DFT results

Task: estimate the r²SCAN+rVV10 result for YPS4 (C2/m).
Answer: volumetric mass density 2.77 g/cm^3 and cohesive energy of the solid 4.52 eV atom⁻¹

Q: What does HSE06 give for chalcopyrite CuBSe2 (I-42d)?
A: The calculated electronic band gap is 2.37 eV.

Experiment gives GeTe (Fm-3m) a volume of 27.16 Å³/atom (diffraction).
Task: estimate the r²SCAN+D4 result for α-GeTe.
Answer: V/N 28.0 Å^3/atom

Task: estimate the r2SCAN result for lanthanum rhodium aluminum germanide (LaRh6AlGe3) (P-6m2).
Answer: V/N 15.7 Å^3/atom

Task: estimate the PBE result for the (112) surface of Ni2B2O (I4/mmm) (no spin).
Answer: surface energy σ 1.37 J m⁻²

Q: What does r²SCAN's harmonic phonons give for antiperovskite Li3OBr (Pm-3m)?
A: The zero-point correction to E_g from r2SCAN phonons, excluding lattice expansion is -375 meV and the band gap renormalization at 300 K (fixed lattice, r2SCAN phonons) is -451 meV.

Q: What does HSE06 give for scandium aluminum oxide (ScAl3O6) (R3)?
A: The calculated electronic band gap is 7.15 eV.

Task: estimate the r²SCAN+rVV10 result for the (001) surface plane of LiInGeO4 (P4_122).
Answer: ionization potential (semilocal DFT) 8.28 eV and electron affinity (semilocal DFT) 5.31 eV

Task: estimate the r2SCAN result for SiP2O7 (P6_3/m).
Answer: clamped-ion permittivity ε_∞ computed with the r2SCAN functional 2.51

Q: What does PBE with harmonic transition-state theory and trapping give for H in Mo with 1000 ppm of Rh impurities at 100 °C?
A: The decimal logarithm of the apparent diffusion coefficient in square metres per second is -9.911.

Q: What does r2SCAN give for Si: silicon with 1 B and 1 F added, and 3 Si removed, in charge state −1, structure 16afdf?
A: The E_rel (start = 0) is -0.89 eV.

Q: What does HSE06 give for barium indium arsenide (BaIn2As2) (P6_3/mmc)?
A: The calculated E_g (direct) is 0.08 eV.

Task: estimate the r²SCAN+rVV10 result for AcIn3 (Pm-3m).
Answer: volumetric mass density 8.19 g/cm^3, decomposition energy ΔE_d (compound minus competing phases) 74 meV per atom, cohesive energy of the solid 3.44 eV atom⁻¹ and D(E_F) 0.56 per eV per atom

Q: What does an optimally tuned hybrid (PBE-based, with a spin-orbit correction) give for thallium molybdenum oxide (Tl2MoO4) (C2)?
A: The calculated band gap indirectness (E_dir − E_g) from the optimally tuned hybrid is 0.22 eV.

Task: estimate the VASP (PBEsol with hybrid band edges) result for GaAs grown in a hydrogen ambient (10^−1 bar, 550 °C, anion share 0.52) with Be at a doping level of 10^19.25 cm⁻³ and given a post-growth anneal at 550 °C.
Answer: log10 hole carrier concentration (cm-3) 19.25, acceptor binding energy 0.0202 eV and supersaturation Δμ -0.0671 eV

Q: What does PBE give for BaIr3B2 (P6/mmm)?
A: The V/N is 14.4 Å^3/atom.

Q: What does r2SCAN give for NaSrMgAg intermetallic (P4/nmm)?
A: The V/N is 31.1 Å^3/atom.

Task: estimate the r2SCAN result for the (10-11) surface plane of 3R-CaSi2.
Answer: WF 4.12 eV

Experiment gives CaPtF6 (R-3) a volume of 14.64 Å³/atom (diffraction).
Q: What does r²SCAN+rVV10 give for calcium platinum fluoride (CaPtF6) (P-31c)?
A: The V/N is 14.2 Å^3/atom.

Q: What does HSE06+D3 give for thallium palladium selenide (Tl2PdSe2) (Pbam)?
A: The volumetric mass density is 9.15 g/cm^3.

Task: estimate the DFT code (PBEsol) result for SiO2: α-quartz with 1 N and 1 O added, in charge state −2, structure 6cf45c.
Answer: E_rel (start = 0) -0.80 eV

Task: estimate the DFT code (PBE, five facets) result for AgPd (B2) at palladium richness 0.
Answer: percentage of exposed {100} facets 9.52 %, exposure percentage of the dominant crystal planes 59.4 %, spread of work function values 58 meV and mean surface stress ⟨f⟩ 0.252 N/m

Task: estimate the r2SCAN result for iron thallium phosphide (Fe2TlP2) (I4/mmm).
Answer: highest magnetic moment on any atom 2.38 μB, magnetization 0.00 T, magnitude of the spin polarization at the Fermi level 0.0 % and lowest energy among non-FM spin configurations, referenced to FM -181.1 meV per magnetic atom

Q: What does PBEsol interface lineup with HSE06 oxide band edges give for the high-k/metal gate stack of TiN, 1.9 nm HfO2 and 0.7 nm interfacial SiO2 whose cap plane contains 2 Zr, oxygen plane 3 N and contact plane 4 Mo?
A: The effective work function (EWF) is 4.65 eV.

Task: estimate the the learned potential PET-MAD (on structures that it relaxed and DFT didn't) result for Hg2AsCl2 (C2/m) (ion: Cl, by: vacancy).
Answer: Cl vacancy migration barrier from a machine-learned potential 0.04 eV

Task: estimate the HSE (25% exact exchange, 33% in cubic BN) defect energies in mass action result for BAs, doped with 10^18.84 cm⁻³ Be, grown at 900 °C with anion share 0.15 and 10^−3 bar of hydrogen, annealed at 900 °C.
Answer: log10 hole carrier concentration (cm-3) 18.84 and supersaturation Δμ -0.104 eV

Task: estimate the r²SCAN+rVV10 result for Ba2AuO2I (I4/mmm).
Answer: total magnetic moment per atom 0.00 μB/atom

Q: What does r2SCAN give for Si3BC3P (P3m1)?
A: The calculated electronic band gap is 1.81 eV.

Task: estimate the DFT code (r²SCAN) result for hexagonal 4H-SiC with Al at a doping level of 10^20.35 cm⁻³ (growth conditions: 1600 °C, anion share 1).
Answer: log10 hole carrier concentration (cm-3) 20.35, decimal logarithm of the compensation charge density in cm⁻³ 16.23 and supersaturation Δμ 0.263 eV

Task: estimate the r²SCAN+D4 result for ZnSbO2Br (Cmcm).
Answer: total magnetic moment per atom 0.00 μB/atom

Q: What does PBE give for the boron-decorated Σ5(310) boundary of molybdenum?
A: The specific grain-boundary energy is -0.107 J m⁻², the segregation energy ΔE_seg for the least favourably bound solute atom is -3.55 eV and the GB excess volume is 0.387 Å.

Task: estimate the r2SCAN result for Ni6Sn2GeSi (P-6m2).
Answer: V/N 13.6 Å^3/atom